formula; space group; system; observed; theory; remark; result
tetragonal RuTa2; I4/mmm, No. 139; -; -; PET-OMAD-S (machine-learned potential); -; "elastic constant C44 98.61 GPa; Poisson's ratio (Hill average) 0.360; longitudinal speed of sound in a polycrystal 4.538 km/s; transverse speed of sound in a polycrystal 2.119 km/s; elastic Debye temperature 280.6 K"
half-Heusler IrNbGe; F-43m, No. 216; -; -; AK13; doubtful; hole mass (harmonic mean over directions) 0.405 m_e
monoclinic Pb2S3; C2/m, No. 12; -; -; r²SCAN+rVV10; without LO-TO splitting; highest zone-center phonon frequency 474 cm⁻¹
rhombohedral In7As4Sb3; R3m, No. 160; -; -; r2SCAN meta-GGA; without LO-TO splitting; highest zone-center phonon frequency 215 cm⁻¹
ScZrIn; P63/mmc; -; -; PET-OMat-S (machine-learned potential); -; "shear modulus (Hill average) 36.30 GPa; Young's modulus (Hill average) 93.68 GPa; elastic constant C11 135.2 GPa; elastic constant C12 57.85 GPa; elastic constant C13 52.90 GPa; elastic constant C33 88.68 GPa"
half-Heusler ZrPdGe; F-43m; -; -; SevenNet-0+D3(BJ) (machine-learned potential); -; "longitudinal speed of sound in a polycrystal 4.577 km/s; transverse speed of sound in a polycrystal 1.511 km/s; elastic Debye temperature 191.9 K"
BaAuCuGe2; I-4m2; -; -; BLYP; -; calculated band gap 0.00 eV
Mg3BN3; P63/m; at 12 GPa; Mg3BN3 (P63/mmc) at ambient pressure: volume = 12.46 Å³/atom (diffraction); r2SCAN meta-GGA; -; volume 9.3 Å³ per atom